Computed values

LDA gives TiAu4 (I4/m) (+0.75% uniaxial strain along [100]) a theoretical band gap of 0.0 eV.
PBEsol predicts that Cu3BiTe4 (I4/mmm) has a K_0 of 69 GPa.
PBEsol gives K₂CaZn₂Te₄ (C2/m) (using the K₂CaCd₂Te₄ cell parameters) (remark: doubtful) an ε_s of 14.
PBEsol+D3(BJ) predicts that ordered CdS₀.₂₅Se₀.₂₅Te₀.₅ (P3m1) has a formation energy per atom of -0.3 eV per atom.
Experiment gives RbNaS (P4/nmm) a volume of 27.78 Å³/atom (diffraction). PBEsol gives RbNaS (P4/nmm) a volume per atom of 27 Å³/atom.
r2SCAN gives SrPdPt₂O₆ (Cmmm) (biaxially strained by +1.5% in the (100) plane) an a-axis length of 7.264 Å, a lattice parameter b of 10.57 Å, a c of 3.267 Å, a crystal density of 9.008 g/cm3, an average nearest-neighbor distance of 2.062 Å and a shortest bond length from Pd to its first coordination sphere of 2.037 Å.
As measured, unstrained P (A17, Cmce) has a band gap of 0.3 eV. revPBE0 gives phosphorus (P) (Amm2) (+2% equibiaxial strain in (001), other strain components zero) a theoretical band gap of 2.4 eV.
Measurements on unstrained CuO (monoclinic tenorite, C2/c) find a highest zone-centre phonon of 633.5 cm⁻¹ (powder, in situ Raman). MACE-MPA-0 (machine-learned potential) gives zinc blende cupric oxide (+2.4% uniaxial deformation along [110]) (remark: without LO-TO splitting) a highest-frequency Γ mode without LO–TO splitting of 308 cm⁻¹.
HSE06 gives Mn₃Mg₂STe₄ (R3m) (remark: not the ground state; without LO-TO splitting) a highest-frequency Γ mode without LO–TO splitting of 361 cm⁻¹.
Experiment gives unstrained KAuO2 (Pmmm) a volume of 15.75 Å³/atom (diffraction). PET-OMAD-S (machine-learned potential) gives potassium aurate (KAuO₂) (Cmcm) (biaxially strained by -0.75% in the (001) plane) a volume per atom of 19 Å³/atom.
OFR2 gives ZrTi2Ru3 (P4/mmm) a N(E) within ~0.2 eV of E_F of 0.251 states/eV per atom.
DD-PBE0 gives cotunnite-type calcium hydride (Pnma) a theoretical lowest direct band-gap energy E_dir of 5.410 eV.
PBEsol gives Ba₂PtO₄ (Pbam) (remark: doubtful) a m_e* of 6.64 m_e.
r2SCAN predicts that ordered CsNa₀.₅Li₀.₅Te₀.₇₅Se₀.₂₅ (Fmm2) has a crystal density of 3.964 g/cm3, an average nearest-neighbor distance of 3.217 Å, an a-axis length of 10.28 Å, a lattice parameter b of 10.30 Å, a c of 16.67 Å and an average distance between Te and its 4 nearest neighbours of 3.051 Å.
LDA predicts that ScNbB2 (Amm2) has a formation energy per atom of -0.6 eV per atom.
PET-OMat-S (machine-learned potential) gives Cd3Be3S2Se4 (P3m1) a K_0 of 56 GPa.
MACE-MPA-0 (machine-learned potential) gives HfV₂O (Cmmm) (remark: without LO-TO splitting) a highest-frequency Γ mode without LO–TO splitting of 400 cm⁻¹.
r2SCAN predicts that Li₂YLuS₄ (I4̄m2) has an average high-frequency dielectric constant of 5.514, a n_∞ (orientational average) of 2.348 and a Δn (n_e − n_o) of -0.049.
HSE06 predicts that LaNiSi₂ (R3m) has a volume per atom of 19 Å³/atom.
B3PW91 predicts that YInAl₂N₄ (I4̄) (biaxially strained by +4.5% in the (001) plane) has a theoretical band gap of 3.1 eV.
r2SCAN+D3(BJ)-ATM predicts that YLuO3 (Pnma) (+1.5% biaxial strain in the (001) plane) has an average high-frequency dielectric constant of 4.125 and a n_∞ (orientational average) of 2.031.
PET-MAD-S 1.6 (machine-learned potential) gives SrTiPt2Sn (I-4m2) a K_0 of 101 GPa.
PBEsol+SOC predicts that MgMnNi₂C (P4/mmm) (remark: not the ground state) has a theoretical band gap of 0.0 eV.
HSE06 gives Au2CdSiS3Te (Cm) a volume per atom of 24 Å³/atom.